First-principles data

ZrPt5Al (C2/m) was studied in PBEsol, where its bulk modulus K equals 234 GPa.
AlSiTe3 (P-31m) was studied in r2SCAN+rVV10, where its bulk modulus K equals 30 GPa.
trigonal TiPt6In2 (P-3m1) was studied in r2SCAN, where its bulk modulus K equals 182 GPa.
orthorhombic BaCu2Te2 (Pnma) was studied in r2SCAN, where its bulk modulus K equals 52 GPa.
tetragonal V4Os (P42/m) was studied in r2SCAN, where its bulk modulus K equals 245 GPa.
monoclinic MoPd2 (P2/m) was studied in r2SCAN, where its bulk modulus K equals 220 GPa.
Ca3CuAsSe2 (P63/mmc) was studied in r2SCAN+rVV10, where its bulk modulus K equals 62 GPa.
triclinic La3Ga3Mo2O12 (P1) was studied in r2SCAN, where its bulk modulus K equals 110 GPa.
Within r2SCAN, trigonal CrRh2Ir4 (P-31m) is found to have a bulk modulus K of 301 GPa.
Within r2SCAN, monoclinic BiRh2Te3 (Pc) is found to have a bulk modulus K of 101 GPa.
Within r2SCAN, Er4WN4 (P4/nmm) is found to have a bulk modulus K of 195 GPa.
orthorhombic BeF2 (Cmcm) was studied in r2SCAN, where its bulk modulus K equals 31 GPa. As measured, BeF2 (amorphous) has a bulk modulus of 19 GPa (adiabatic).
trigonal Tl2BaCa6Sn2As2Se7 (P-3m1) was studied in r2SCAN+rVV10, where its bulk modulus K equals 38 GPa.
NiPd5Pt2 (P4/mmm) was studied in r2SCAN, where its bulk modulus K equals 206 GPa.
Within r2SCAN, tetragonal YZr2N3 (I4/mmm) is found to have a bulk modulus K of 226 GPa.
trigonal PdAuTl3 (P3m1) was studied in r2SCAN+rVV10, where its bulk modulus K equals 65 GPa.
Within r2SCAN+rVV10, 2H-MoTe2 is found to have a bulk modulus K of 40 GPa. Measurements on it find a bulk modulus of 39.4 GPa (by x-ray diffraction under pressure, on a powder).
monoclinic HfNTe (P2/c) was studied in r2SCAN, where its bulk modulus K equals 30 GPa.
Within r2SCAN, orthorhombic SmYO2Br2 (Pmma) is found to have a bulk modulus K of 31 GPa.
hexagonal Sc2BAs3O12 (P63/m) was studied in r2SCAN, where its bulk modulus K equals 56 GPa.
Within PBEsol, triclinic ErMo15C8 (P1) is found to have a bulk modulus K of 292 GPa.
Within r2SCAN, CsCl-type HfCo is found to have a bulk modulus K of 151 GPa.
orthorhombic BaLuAgSe3 (Cmcm) was studied in r2SCAN, where its bulk modulus K equals 49 GPa.
triclinic Cs4Sb4TeSe4S3 (P-1) was studied in r2SCAN+rVV10, where its bulk modulus K equals 18 GPa.